Computed values

[PBEsol+SOC] Cu2Sb-type MnAlGe in P4/nmm, No. 129, -1% [001] uniaxial strain: net spin moment = 0.69 μ_B/atom; vs expt.: MnAlGe (P4/nmm): net moment = 0.567 μB/atom (extrapolated to 0 K, by magnetisation measurements, on a single crystal)
[HSE] Ga2AlSb3 in C2221, No. 20: calculated lowest direct band-gap energy E_dir = 1.169 eV
[GGA-PBEsol] ordered LiTa0.5Nb0.5O3 in Amm2, No. 38, +0.5% isotropic strain within the (001) plane: min. optical phonon freq. at Γ (imag. as negative) = 69.09 cm⁻¹, average κ_L at 300 K = 4.530 W/(m·K), κ_l,avg (300 K, no isotope scattering) = 4.570 W/(m·K)
[r²SCAN] Ag2AcScSe4 in P2/m, No. 10: mean separation ⟨d⟩ between silver and its 6 closest neighbors = 2.969 angstrom
[HSE] Cd5ZnSeS3Te2 in Cm, No. 8: calculated energy gap = 1.35 eV
[r²SCAN] Li2GeSSe2 in Imm2, No. 44: min. optical phonon freq. at Γ (imag. as negative) = 46.93 cm⁻¹
[PET-OMat-S (machine-learned potential)] AlP in P-6m2, No. 187: formation energy from the elements = -0.13 eV per atom; vs expt.: AlP (F-43m): formation enthalpy = -166.5 kJ/mol (single crystal, 298 K)
[GGA-PBEsol] YRh2PtB in P4/mmm, No. 123: elastic stiffness coefficient c33 = 390.5 GPa, elastic stiffness coefficient c44 = 59.34 GPa, VRH Poisson's ratio = 0.317, polycrystalline longitudinal elastic wave velocity v_l = 5.280 km s⁻¹, aggregate shear-wave velocity V_S = 2.736 km s⁻¹, Debye characteristic temperature from elastic data = 372.7 K
[SOGGA] IrPd3 in I4/mmm, No. 139: V/N = 14.2 Å³/atom
[r²SCAN] RbLi2H3 in I4/mmm, No. 139: volumetric mass density = 2.138 g/cm3, average nearest-neighbor distance ⟨d_NN⟩ = 2.120 angstrom, mean separation ⟨d⟩ between lithium and its 5 closest neighbors = 2.044 angstrom
[HSE] YNiZn4 in R3m, No. 160: calculated energy gap = 0.00 eV
[PET-MAD-S 1.6 (machine-learned potential)] RbNaCdSnCl6 in R3, No. 146: bulk modulus B_0 = 27 GPa